{"compound": "TaAu", "space_group": "#129", "method": "MACE-MPA-0 (machine-learned potential)", "volume [Å3/atom]": 17.6}
{"compound": "YZnSn2", "space_group": "#129", "system": "(001) plane strained biaxially by +0.5%", "method": "r2SCAN+SOC", "volume [Å3/atom]": 23.4}
{"compound": "Al3InSe4", "space_group": "Pm-3m", "system": "-0.8% uniaxial strain along [110]", "method": "HSE06", "remark": "doubtful", "mean density of states in a window of roughly ±0.2 eV centred on E_F [states/eV per atom]": 0.349}
{"compound": "LiKSSe4", "space_group": "#82", "method": "r2SCAN", "remark": "doubtful", "hole effective mass (harmonic mean over directions) [m_e]": 1.270}
{"compound": "Co2CuIn", "space_group": "#123", "method": "HSE06", "volume [Å3/atom]": 14.2}
{"compound": "CaAgCuSi2", "space_group": "#119", "system": "at 6 GPa", "method": "HSE06", "mean density of states in a window of roughly ±0.2 eV centred on E_F [states/eV per atom]": 0.239}
{"compound": "ordered Sn0.25Ge0.25Si0.5O2", "space_group": "#10", "method": "PBEsol", "remark": "without LO-TO splitting", "highest-frequency Γ mode without LO–TO splitting [cm^-1]": 893}
{"compound": "ruthenium monophosphide", "space_group": "#63", "method": "mBEEF", "volume [Å3/atom]": 14.8}
{"compound": "La4Se3O4", "space_group": "Amm2", "system": "-2.4% biaxial strain in the (010) plane", "lab value": "unstrained La4Se3O4 (Amm2): band gap = 1.89 eV (diffuse reflectance)", "method": "HISS", "calculated minimum vertical band gap [eV]": 2.116}
{"compound": "Cd3Be2S4Se", "space_group": "R3m", "method": "HSE06", "remark": "without LO-TO splitting", "highest-frequency Γ mode without LO–TO splitting [cm^-1]": 632}
{"compound": "YNiZnSi2", "space_group": "#119", "method": "HSE06", "heat of formation [eV/atom]": -0.70}
{"compound": "Mg2ZnC3N6", "space_group": "#12", "method": "HSE06", "calculated minimum vertical band gap [eV]": 4.645}
{"compound": "CdAlSbSe", "space_group": "R3m", "system": "-1.2% biaxial strain in the (0001) plane", "method": "HSE06", "calculated minimum vertical band gap [eV]": 1.202}
{"compound": "CdZnSe2", "space_group": "Pmc21", "method": "MS1", "heat of formation [eV/atom]": -0.63}
{"compound": "Pd4Se", "space_group": "#114", "system": "(001) plane strained biaxially by -3%", "method": "r2SCAN", "lowest q = 0 optical phonon frequency ν_opt (minus sign if imaginary) [cm^-1]": 67.00}
{"compound": "AgZn2InSe4", "space_group": "#121", "method": "PBEsol", "heat of formation [eV/atom]": -0.51}
{"compound": "magnesium zirconate", "space_group": "#155", "method": "r2SCAN", "density [g/cc]": 4.383, "average nearest-neighbor distance [Å]": 2.063, "lattice constant a [Å]": 5.289, "⟨d_NN⟩ (Zr site, 6-fold coordination) [Å]": 2.129}
{"compound": "β-tungsten diphosphide", "system": "(100) plane strained biaxially by -2%", "lab value": "unstrained WP2 (Cmc21): volume = 14.64 Å³/atom (diffraction)", "method": "MACE-MPA-0 (machine-learned potential)", "volume [Å3/atom]": 14.2}
{"compound": "Y8Ru2CoNi", "space_group": "P422", "method": "HSE03", "volume [Å3/atom]": 24.1}
{"compound": "BeCd2Se3", "space_group": "#9", "method": "r2SCAN", "density [g/cc]": 5.376, "average nearest-neighbor distance [Å]": 2.378, "lattice constant a [Å]": 7.052, "unit cell dimension b [Å]": 12.43, "c lattice constant [Å]": 6.978, "β (conventional cell) [degrees]": 108.0}
{"compound": "RbBeBr3", "space_group": "#36", "method": "r2SCAN", "volume [Å3/atom]": 31.8}
{"compound": "TiMoN", "space_group": "#129", "method": "optB88-vdW", "mean density of states in a window of roughly ±0.2 eV centred on E_F [states/eV per atom]": 0.620}
{"compound": "Na2ZnSiSe4", "space_group": "I-42m", "method": "N12", "elastic stiffness c13 [GPa]": 12.09, "elastic stiffness c33 [GPa]": 94.23, "elastic stiffness c44 [GPa]": 14.33, "Poisson's ratio (Hill)": 0.293}
{"compound": "Ga2Al5As2Sb5", "space_group": "R3m", "system": "+2.4% uniaxial strain along [0001]", "method": "r2SCAN", "volume [Å3/atom]": 27.8}